We ran r²SCAN on KBa2Zn2N3 (space group I4/mmm) and found that its enthalpy of formation is -0.38 eV/atom.

We ran r²SCAN on BiCuF6 (space group P1, triclinic) and found that its calculated density is 6.43 g/cc, its formation energy ΔE_cp relative to the most competing phases is 48 meV per atom and its cohesive energy (E_coh) is 3.52 eV/atom.

We ran r²SCAN on FeNbF6 (space group P-1, triclinic) and found that its calculated density is 3.79 g/cc, its formation energy ΔE_cp relative to the most competing phases is 25 meV per atom and its cohesive energy (E_coh) is 4.97 eV/atom.

When SrNiO3 (space group P6322) (no spin) is calculated with r²SCAN, the cell volume per atom is 13.7 Å³/atom.

We ran r²SCAN on Sr2GaTcO6 (space group P4/mmm, tetragonal) and found that its largest atomic magnetic moment is 1.06 μ_B, its magnetisation μ_0M is 0.19 T, its unsigned degree of spin polarisation at E_F is 100 % and its E(lowest non-FM order) − E(FM) is 20 meV per magnetic atom.

When La3ZrAs5 (space group P63/mcm, hexagonal) is calculated with r²SCAN, the magnetic moment per atom is 0.00 μB/atom.

When LiSrAuC4 (space group P1, triclinic) is calculated with r²SCAN, the calculated density is 4.63 g/cc and the cohesive energy (E_coh) is 5.21 eV/atom.

When Sr2OI2 (space group Ibam, orthorhombic) is calculated with r²SCAN, the calculated density is 4.60 g/cc, the formation energy ΔE_cp relative to the most competing phases is -18 meV per atom and the cohesive energy (E_coh) is 4.19 eV/atom.

We ran r²SCAN on ThMnAsN (space group P4/nmm) and found that its calculated density is 8.20 g/cc, its formation energy ΔE_cp relative to the most competing phases is -167 meV per atom and its cohesive energy (E_coh) is 5.64 eV/atom.

We ran r²SCAN on 12R-BaFeO3 (space group R-3m) (remark: the magnetic order is undecided) and found that its largest atomic magnetic moment is 3.61 μ_B, its magnetisation μ_0M is 0.27 T and its E(lowest non-FM order) − E(FM) is -110 meV per magnetic atom. Measurements on BaFeO3 (cubic perovskite, Pm-3m) find a saturation moment per atom of 0.7 μB (powder, in a saturating field, magnetisation).

We ran r²SCAN on CaYb4O5 (space group I4/m) (no spin) and found that its enthalpy of formation is -3.18 eV/atom.

When Cs3Cu3Se4 (space group Immm, orthorhombic) is calculated with r²SCAN, the calculated density is 5.06 g/cc, the formation energy ΔE_cp relative to the most competing phases is 50 meV per atom, the cohesive energy (E_coh) is 3.14 eV/atom and the total density of states (TDOS) at E_F is 0.45 per eV per atom.

We ran r²SCAN on TiVS2 (space group P-3m1) (no spin) and found that its enthalpy of formation is -1.29 eV/atom.

When stannite Cu2MnSnSe4 (space group I-42m) is calculated with r²SCAN+rVV10, the magnetic moment per atom is 0.00 μB/atom.

We ran r²SCAN+U+rVV10 on Rb2AgFeCl6 (space group Fm-3m, cubic) and found that its enthalpy of formation is -1.51 eV/atom.

When MnB2O4 (space group I-4, tetragonal) is calculated with r²SCAN+U, the calculated density is 3.82 g/cc.

When Ba3BiCrO3 (space group P63/m, hexagonal) is calculated with r²SCAN, the cell volume per atom is 24.8 Å³/atom.

When FeAl2O4 spinel is calculated with GGA-PBE, the magnetic moment per atom is 0.00 μB/atom.

We ran r²SCAN on Li3MgPt2Sb2 (space group I-42d, tetragonal) and found that its enthalpy of formation is -0.72 eV/atom.

When Ni9O10 (space group C2/m, monoclinic) is calculated with r²SCAN+U, the enthalpy of formation is -1.12 eV/atom.

We ran GGA-PBE on LaIrSi (space group P4/nmm, tetragonal) (no spin) and found that its calculated band-gap energy is 0.00 eV. As measured, LaIrSi (LaIrSi (ZrOS) type, P213) has a band gap of 0 eV (a metal, no gap).

We ran r²SCAN on ε-Ag2V4O11 and found that its cell volume per atom is 12.3 Å³/atom. Experiment gives it a volume of 12.13 Å³/atom (diffraction).

When RbBaBr3 (space group Pnma, orthorhombic) is calculated with r²SCAN, the cell volume per atom is 43.0 Å³/atom.

When Co3ZnN (space group Pm-3m, cubic) is calculated with r²SCAN, the enthalpy of formation is -0.05 eV/atom.

We ran GGA-PBE on Na3GdI6 (space group C2/m) and found that its cell volume per atom is 41.4 Å³/atom.

When rock-salt CrS is calculated with r²SCAN, the cell volume per atom is 16.1 Å³/atom. As measured, CrS (P63/mmc) has a volume of 14.81 Å³/atom (diffraction).

When Mg3N2 (space group P63/mmc) is calculated with r²SCAN, the enthalpy of formation is -0.85 eV/atom. As measured, Mg3N2 (Ia-3) has a formation enthalpy of -460.66 kJ/mol (298 K).

When ilmenite-type AgSbO3 is calculated with AFQMC on cohesion (with the RPA's size correction), the atomisation energy per atom calculated with AFQMC is 3.88 eV/atom and the relative correlation contribution to the cohesive energy is 55 %.

When NaEuYF6 (space group P3) is calculated with r²SCAN (remark: the magnetic order is undecided), the magnetic moment per atom is 0.78 μB/atom.

We ran r²SCAN on KNiSn (space group P4/nmm, tetragonal) and found that its calculated density is 4.41 g/cc, its formation energy ΔE_cp relative to the most competing phases is 125 meV per atom, its cohesive energy (E_coh) is 3.05 eV/atom and its total density of states (TDOS) at E_F is 0.34 per eV per atom.

When MgAu2S2 (space group I-42d, tetragonal) is calculated with r²SCAN, the magnetic moment per atom is 0.00 μB/atom.

We ran r²SCAN on EuTiO3 (space group Imma) and found that its calculated density is 6.98 g/cc, its formation energy ΔE_cp relative to the most competing phases is -56 meV per atom, its cohesive energy (E_coh) is 6.54 eV/atom and its total density of states (TDOS) at E_F is 0.27 per eV per atom. In experiments on EuTiO3 (perovskite type, Pm-3m), the density is 6.952 g/cm³ (X-ray cell volume).